First-principles data

Within DFT-PBE, a neutral germanium-on-tungsten antisite defect (next to 10 Si) in W4GeSi7 (Amm2) (24-atom cell) is found to have a near-Fermi-level density of states (DOS, window half-width ≈ 0.4 eV) of 0.292 states/eV per atom.
CaCdC2O6 (P21/c) was studied in DFT-r2SCAN, where its calculated density equals 3.707 g/cc, its mean distance to the closest neighbouring atom equals 1.493 Å, its unit-cell edge length a equals 4.445 Å, its lattice parameter b equals 6.568 Å, its length of lattice vector c equals 9.459 Å and its angle between the a and c axes of the conventional cell equals 117.9 °.
Within DFT-PBEsol, In3AlO6 (Cm) is found to have an E_f of -1.86 eV/atom.
A slab cut parallel to the (110) plane of aluminium nitride (about 9 Å thick, with Ga for the outermost Al) was studied in PBE0@PBE, where its computed VBM–CBM gap equals 2.19 eV.
Within DFT-r2SCAN, In2GaAl3N6 (P31m) is found to have a m_h* (harmonic average over directions) of 0.540 m_e, a G_H of 93.82 GPa, a Young's modulus E in the Hill approximation of 240.0 GPa, a highest Γ-point phonon frequency of the simulation cell of 726.8 cm^-1, an energy relative to the composition-weighted average of GaAlN2 and InAlN2 in their P3m1 forms of -5.234 meV atom⁻¹ and a ν_H of 0.279.
A neutral phosphorus vacancy in InBPSb (R3m) (28-atom cell) was studied in DFT-r2SCAN, where its largest displacement of a host atom equals 0.435 Å.
Within PBE+D3(BJ), a neutral Ti vacancy in TiMoS4 (P-6m2) (24-atom cell, from the pure elements) (remark: doubtful: the cell, or its vacuum, may be too small for this result) is found to have a defect formation energy of 4.98 eV.
Within DFT-PBE, a slab cut parallel to the (11-20) plane of In2SbBi (about 7 Å thick ({110} on the underlying cubic axes)) is found to have an ionization potential (IP) of 4.37 eV.
Within DFT-r2SCAN, a neutral lithium vacancy in LiAg3 (P63/mmc) (under +3% of biaxial strain in the (0001) plane, 24-atom cell) (remark: doubtful) is found to have a near-Fermi-level density of states (DOS, window half-width ≈ 0.4 eV) of 0.261 states/eV per atom.
In the lab, the (110) surface of ZnSe (F-43m) shows an electron affinity of 4.12 eV ((110) face, photoemission ionisation energy minus band gap). Within HSE06@PBE, the (110) face of zinc monoselenide (6.0 Å film) is found to have a CBM depth below vacuum of 3.44 eV.
Within DFT-PBEsol, the (0001) face of Mo3Sn (P63/mmc) (7.0 Å film) is found to have a near-Fermi-level density of states (DOS, window half-width ≈ 0.2 eV) of 0.634 states/eV per atom.
A 2D slab of graphite (carbon) (P63/mmc) (1 layer) was studied in rVV10, where its mean distance to the closest neighbouring atom equals 1.427 Å, its distance between the outermost atomic planes equals 0.000 Å and its unit-cell edge length a equals 2.471 Å.
The (100) surface of C11b Cr2Al (I4/mmm) (8.9 Å film) was studied in DFT (LDA) (remark: doubtful), where its vacuum work function equals 4.21 eV.
Within DFT-PBE, a neutral Si vacancy (site 5 of 5) in GeSi5C2 (Pmm2) (32-atom cell, from the pure elements) is found to have a defect formation energy of 2.79 eV.
Within PET-MAD-S 1.6 (machine-learned potential), GaAl5Sb6 (Pmm2) is found to have an E_f of -0.26 eV/atom.
Measurements on Cs2PdCl6 (Fm-3m) find a = 10.16 Å (K2PtCl6 type). Within DFT-PBEsol, Cs2PdCl6 (Fm-3m) is found to have a unit-cell edge length a of 10.16 Å, a calculated density of 3.701 g/cc, a mean distance to the closest neighbouring atom of 2.607 Å and a mean Cs–neighbor distance (12 nearest neighbors) of 3.600 Å.
Within DFT-PBEsol, the (11-20) face of hexagonal lanthanum sesquioxide (7.8 Å film) is found to have a surface energy σ of 1.07 J m-2.
The (110) face of Heusler VMn2Al (8.1 Å film) was studied in DFT-PBEsol (remark: doubtful), where its surface energy σ equals 2.77 J m-2.
Within DFT (LDA), antimony-site molybdenum in Sb2AsPO10 (C2) (1 in 4) (remark: doubtful) is found to have a total spin magnetic moment of the cell of 0.000 μ_B and a maximum local spin moment of 0.000 μ_B.
Within PET-OMat-S (machine-learned potential), a neutral interstitial boron atom in C14 Laves phase Be2Cr (36-atom cell, Be-rich) is found to have a defect formation energy of 2.66 eV.
Within DFT-PBE, the (110) face of CoNiAl2 (P4/mmm) (4.0 Å film) is found to have a near-Fermi-level density of states (DOS, window half-width ≈ 0.2 eV) of 0.811 states/eV per atom.
Within DFT-PBE, the (11-20) face of InAlPAs (P3m1) (6.2 Å film) is found to have a CBM depth below vacuum of 4.41 eV.
Within DFT-PBEsol, Nb4P4SeS3 (C2) (remark: doubtful: the average over energy may be far from the value at the Fermi level itself, and can even change the other way) is found to have a near-Fermi-level density of states (DOS, window half-width ≈ 0.4 eV) of 0.514 states/eV per atom.
As measured, bulk AlP (zincblende, F-43m) has a band gap of 2.43 eV (300 K, indirect). Within HSE06@PBE, the (10-10) face of 2H-aluminum monophosphide (6.7 Å film) is found to have a computed VBM–CBM gap of 2.59 eV.
YCuAs2 (P4/nmm) was studied in DFT (LDA), where its near-Fermi-level density of states (DOS, window half-width ≈ 0.2 eV) equals 0.252 states/eV per atom.
Within DFT-PBEsol, Li3Ga2AlO6 (C2/m) is found to have an ε(0) of 14.4.
The (110) face of zincblende SiGe (21.8 Å film, hydrogen-capped) was studied in DFT-r2SCAN, where its CBM depth below vacuum equals 3.54 eV.
YGa2AlN4 (Cmm2) was studied in MACE-MPA-0+D3(BJ) (machine-learned potential), where its G_H equals 51.53 GPa, its Young's modulus E in the Hill approximation equals 138.6 GPa, its highest Γ-point phonon frequency of the simulation cell equals 687.3 cm^-1, its ν_H equals 0.345, its polycrystalline P-wave velocity equals 6.499 km s⁻¹ and its v_t (polycrystal) equals 3.162 km s⁻¹.
The (010) face of marcasite iron ditelluride (15.6 Å film) was studied in SevenNet-0 (machine-learned potential), where its surface energy σ equals 0.57 J m-2.
A neutral tin-on-silicon antisite defect (site 2 of 2) in SnGe3Si2N8 (Pm) (42-atom cell) was studied in HSE03, where its computed largest gap near E_F equals 3.339 eV and its computed electronic gap between occupied and empty levels equals 3.339 eV.
Experimentally, bulk Rh (phase not stated) has a band gap of 0 eV (a metal, no gap). The (0001) face of hexagonal close-packed elemental rhodium (8.8 Å film) was studied in revPBE, where its computed VBM–CBM gap equals 0.00 eV.
Aluminum-site mercury (site 2 of 2) in GaAlP2 (R3m) (1 in 8) was studied in DFT-PBEsol (remark: doubtful: the moment doesn't fit the electron count, so bands are partly filled on this k-mesh), where its total spin magnetic moment of the cell equals 0.530 μ_B and its maximum local spin moment equals 0.057 μ_B.